Ca on Zr's site next to N on O's site in monoclinic ZrO2 in P21/c was studied in DFT-HSE06 (remark: Ca_Zr–N_O(+5) may not be converged), where its metastable transition level above valence band (+5/+4) equals 0.69 eV and its metastable transition level below conduction band (+5/+4) equals 4.60 eV.
AuRh₂Y in P4/mmm, no. 123 was studied in DFT-r2SCAN, where its quadrupole coupling size (Au) equals 194 MHz and its highest NQR line (Au) equals 97.0 MHz.
CuPdSr₆ in R3̄, no. 148 was studied in DFT-r2SCAN, where its field gradient Vzz (Sr) equals -5.45 ×10²¹ V/m², its field gradient's asymmetry (Sr) equals 0.31, its quadrupole coupling size (Sr) equals 40.2 MHz, its highest NQR line (Sr) equals 6.65 MHz, its field gradient Vzz (Pd) equals 1.35 ×10²¹ V/m² and its field gradient's asymmetry (Pd) equals 0.00.
Pt₃Ni in P6̄m2, no. 187 was studied in DFT-r2SCAN, where its energy above hull equals 80 meV/atom, its states at Fermi level equals 0.88 per eV per atom, its unenhanced Sommerfeld coefficient equals 8.28 mJ/(mol K²) and its formation energy with spin-orbit coupling equals -0.012 eV/atom.
Within DFT-r2SCAN, the 193Ir nuclear gamma resonance (NGR) spectrum of Ga₈Pt₂Ir in C2/m, no. 12 is found to have a quadrupole splitting (Ir) of 2.92 mm/s, a field gradient Vzz (Ir) of 18.4 ×10²¹ V/m² and a field gradient's asymmetry (Ir) of 0.41.
Within HSE06+SOC, hole carriers in Mg₄B₆O₁₂S in I4̄3m, no. 217 is found to have a highest power factor over relaxation time (300 K) of 14 ×10¹⁰ W/(m K² s), a highest power factor over relaxation time (600 K) of 17 ×10¹⁰ W/(m K² s) and a highest power factor over relaxation time (900 K) of 15 ×10¹⁰ W/(m K² s).
CuGeSiP₃ in Cm, no. 8 was studied in GW (G0W0 from HSE06), where its calculated band gap equals 0.59 eV.
In₂CuAgSe₄ in I4̄, no. 82 was studied in GW (G0W0 from HSE06), where its calculated band gap equals 1.11 eV. In the lab, In2CuAgSe4 (alloy, I-42d) shows a band gap of 1.09 eV (film, 300 K, optical transmission).
The 193Ir Mössbauer spectrum of Ti3Rh2IrGa3 in P-62m was studied in DFT-r2SCAN, where its quadrupole splitting (Ir) equals 1.78 mm/s, its field gradient Vzz (Ir) equals 11.5 ×10²¹ V/m² and its field gradient's asymmetry (Ir) equals 0.04.
PdBr₄Cl in P1̄, no. 2 was studied in r²SCAN+rVV10 shifted to the HSE06 gap, where its direct absorption at 589 nm equals 4.1 per μm.
Electrons in D023 HfAl3 in I4/mmm was studied in r²SCAN+SOC (remark: The undoped crystal's own electrons and holes change the coefficient by 10 μV/K or more up to 10²¹ per cm³ at 300 K, up to 10²¹ at 600 K and up to 10²¹ at 900 K, and the second set's often at heavier doping and lower temperature too. Those values, of which some even have their sign reversed, hang on the overlap, and on giving electrons and holes the same relaxation time), where its Seebeck coefficient at 600 K (doping 1e+18 per cm³) equals -1 μV/K, its Seebeck coefficient at 600 K (doping 1e+19 per cm³) equals -1 μV/K and its Seebeck coefficient at 600 K (doping 1e+21 per cm³) equals 0 μV/K.
Ba2(CN2)Cl2 in C2/m (at 300 K) was studied in r²SCAN+rVV10, where its median free path (heat carriers) equals 28 nm and its median lifetime (heat carriers) equals 14 ps.
NpAuI₆ in C2/m, no. 12 was studied in r²SCAN+rVV10, where its field gradient Vzz (Au) equals 6.45 ×10²¹ V/m², its field gradient's asymmetry (Au) equals 0.56, its quadrupole coupling size (Au) equals 85.3 MHz and its highest NQR line (Au) equals 44.8 MHz.
AuAg₂Ca₅ in I4/mcm, no. 140 was studied in DFT-r2SCAN, where its field gradient Vzz (Au) equals -9.76 ×10²¹ V/m², its field gradient's asymmetry (Au) equals 0.00, its quadrupole coupling size (Au) equals 129 MHz and its highest NQR line (Au) equals 64.6 MHz.
Sr3Fe(CN)3 in P-3 was studied in DFT-r2SCAN, where its nearest neighbours (C–N) equals 1.24 Å, its nearest neighbours (Fe–C) equals 1.77 Å and its nearest neighbours (Sr–N) equals 2.56 Å.
Within DFT-r2SCAN, Al₃Pd₂IrHf₃ in P6̄2m, no. 189 is found to have a quadrupole coupling size (Ir) of 242 MHz and a highest NQR line (Ir) of 121 MHz.